Computed values

Within RPBE, In2Ga2AsSb3 [R3m] is found to have a computed energy gap of 0.00 eV.
Within PBEsol+D3, K4AgAuSbAs [Cm] (+1.5% biaxial strain in the (001) plane) is found to have a computed energy gap of 1.04 eV.
Within DFT-HSE06, an atomically thin sheet of HfZrSe4 is found to have a computed energy gap of 1.05 eV.
As measured, In0.5Ga0.5N (alloy, wurtzite, P63mc) has a band gap of 1.75 eV (film, 295 K, optical absorption). Within DFT-r2SCAN, GaInN2 [P4/mmm] is found to have a computed energy gap of 0.00 eV.
When GaN (P63mc) is measured, the band gap is 3.4 eV (wurtzite, optical). Within WC, GaN is found to have a computed energy gap of 1.64 eV.
SrCaSTe [R3m] (+2% uniaxial strain along [0001], other dimensions held) was studied in DFT-PBE, where its computed energy gap equals 1.56 eV.
Within DFT-PBEsol, TiSi2O6 [C222] (at 3 GPa) is found to have a computed energy gap of 4.34 eV.
TiMoSe2Te2 [P-6m2] was studied in PBE+rVV10L, where its computed energy gap equals 0.00 eV.